[DFT (PBEsol)] monoclinic VTiHf2O8 (P2, monoclinic), -2.4% uniaxial strain along [010]: net spin moment = 0.08 Bohr magnetons per atom
[HSE06@PBE] BaSr2Sn3O9 (P4/mmm), +1.5% biaxial strain in the (001) plane: calculated E_gap = 2.65 eV
[PET-OMat-S (machine-learned potential)] La2NiSiTe6 (P4/mmm): heat of formation = -0.54 eV atom⁻¹
[DFT (PBE)] trigonal Mo4Ta2CN5 (P3m1, trigonal), +1% biaxial strain in the (0001) plane: lattice strain perpendicular to the (0001) planes = -0.496 %
[DFT (PBE)] tetragonal ZnCaO2 (P-4m2, tetragonal), -1.5% biaxial strain in the (001) plane: calculated E_gap = 1.60 eV
[r2SCAN meta-GGA] orthorhombic Sn4Pt (Ccce, orthorhombic), +1.5% biaxial strain in the (001) plane, other dimensions held (remark: doubtful): strain energy per atom = 5.206 meV atom⁻¹
[PBE0@PBE] Ga3Se2S, 2D sheet (remark: doubtful): CBM depth below vacuum = 3.02 eV
[rev-vdW-DF2] 3R graphite (C), started as C2/m: C44 = 5.38 GPa, total energy with respect to the R-3m structure (form 1) = -5.49 meV atom⁻¹, polycrystalline Poisson's ratio ν (Hill average) = 0.205; vs measured: C (diamond, Fd-3m): Poisson's ratio 0.07 (298 K)
[DFT (PBE)] InGaAl2O6 (R3): lattice parameter a = 5.054 Å, c lattice constant = 13.74 Å, theoretical density = 5.484 g/cc, average nearest-neighbor distance ⟨dNN⟩ = 1.929 Å, shortest center-to-vertex distance in the Ga coordination polyhedron = 1.951 Å, distance from Ga to its farthest first-shell neighbor = 2.174 Å
[DFT-LDA] cubic Na3SbS4: calculated smallest valence-to-conduction band gap at the same k-point = 1.712 eV
[HSEsol] rhombohedral Nb4Te3 (R-3m, rhombohedral): calculated E_gap = 0.00 eV
[PBEsol+SOC] InSb-I, +3% biaxial strain in the (001) plane (remark: doubtful: so small a gap may close between the k-points): calculated E_gap = 0.08 eV; vs measured: unstrained InSb (F-43m): band gap 0.16 eV
[DFT-LDA] orthorhombic MoWS3Te (Imm2, orthorhombic), -2.25% biaxial strain in the (010) plane (remark: doubtful: so small a gap may close between the k-points): calculated E_gap = 0.02 eV
[SevenNet-l3i5 (machine-learned potential)] rhombohedral Ga2Zn3O6 (R3m, rhombohedral): softest optical mode frequency at q = 0 (negative if unstable) = 54.34 1/cm
[r2SCAN meta-GGA] monoclinic VTiTa2C4 (C2/m, monoclinic): DOS within ~0.2 eV of EF = 0.400 states/eV per atom
[DFT (PBE)] antifluorite Ir2P: cell volume per atom = 14.6 Å3/atom; vs measured: volume 14.19 Å³/atom (diffraction)